Computed values

crystal, space group, theory, result, measured
chalcopyrite In0.5Ga0.5P, -, HSE06 hybrid DFT, computed least direct gap 1.96 eV; computed band gap with spin-orbit coupling 1.93 eV; density 4.48 g/cm³; energy above competing phases 12 meV/atom, "In0.5Ga0.5P (alloy, F-43m): band gap 1.98 eV; In0.5Ga0.5P (phase not stated): band gap 1.8 eV"
ZnCd2HgSb4, P2_1, HSE06 hybrid DFT, computed least direct gap 0.58 eV, -
Cu2MgSiSe4, Pmn21, HSE06 hybrid DFT, computed least direct gap 2.11 eV; computed band gap with spin-orbit coupling 2.08 eV; density 4.61 g/cm³; energy above competing phases -16 meV/atom, "density 4.676 g/cm³ (orthorhombic, single crystal, calculated from X-ray cell)"
Al4La2Sr6O15, Cmc2_1, r2SCAN meta-GGA, computed least direct gap 4.59 eV, -
langbeinite-type Tl2Mg2S3O12, -, HSE06 hybrid DFT, computed least direct gap 6.39 eV; computed band gap with spin-orbit coupling 5.92 eV; density 4.82 g/cm³; energy above competing phases -26 meV/atom, -
In4C6Te5, R3m, HSE06 hybrid DFT, computed least direct gap 0.09 eV, -
ZnP8Te, P2_1/m, HSE06 hybrid DFT, computed least direct gap 0.27 eV, -
pyrochlore La2Hf2O7, Fd-3m, HSE06 hybrid DFT, computed least direct gap 5.95 eV; density 7.95 g/cm³; energy above competing phases -66 meV/atom, density 7.84 g/cm³ (pyrochlore)
Al2CuNaTe4, C2/m, r2SCAN+rVV10, computed least direct gap 1.58 eV, -
SnPTe3, R-3, r2SCAN meta-GGA, computed least direct gap 0.92 eV, -
AuPdAgO4, Pmc2_1, HSE06 hybrid DFT, computed least direct gap 0.96 eV, -
beryllium orthovanadate, R3, HSE06 hybrid DFT, computed least direct gap 4.86 eV, -
LaRh3O6, Cmcm, HSE06 hybrid DFT, computed least direct gap 3.39 eV, -
divanadium pentoxide, Pnma, r2SCAN+D4, computed least direct gap 2.49 eV, "V2O5 (Pmmn): smallest direct gap 2.3 eV (powder, diffuse reflectance)"
PaYO4, P4/mmm, HSE06 hybrid DFT, computed least direct gap 4.40 eV; density 8.37 g/cm³; energy above competing phases -148 meV/atom, -
Sn5AlNa, P1, HSE06 hybrid DFT, computed least direct gap 1.07 eV, -
AlAsO4, P-1, HSE06 hybrid DFT, computed least direct gap 4.48 eV, -
Ti7La4Pb4O24, P1, r2SCANh, computed least direct gap 3.41 eV; computed band gap with spin-orbit coupling 3.30 eV; density 7.29 g/cm³; energy above competing phases 34 meV/atom, -
MoTiZnO6, R3, r2SCANh, computed least direct gap 4.02 eV; computed band gap with spin-orbit coupling 3.91 eV; density 4.73 g/cm³; energy above competing phases 109 meV/atom, -
dipotassium triselenide, Immm, HSE06 hybrid DFT, computed least direct gap 1.43 eV; computed band gap with spin-orbit coupling 1.40 eV, -
Cd2BiBF4, I-4, HSE06 hybrid DFT, computed least direct gap 1.78 eV; density 4.25 g/cm³; energy above competing phases -4 meV/atom, -
Sr7BaSi4O16, P1, HSE06 hybrid DFT, computed least direct gap 6.37 eV, -
Mg3Se4, P-42_1m, r2SCAN+rVV10, computed least direct gap 2.11 eV, -
ordered Zr0.25Ti0.75O2, P2, r2SCANh, computed least direct gap 4.09 eV; computed band gap with spin-orbit coupling 4.08 eV; density 4.70 g/cm³; energy above competing phases 29 meV/atom, -